Benchmark for CsCrUO6 (P21/c)

### Volume
| source | value | notes |
|---|---|---|
| r2SCAN+U | 17.43 Å³/atom | calculated |
| measured | 17.05 Å³/atom | 293 K, diffraction |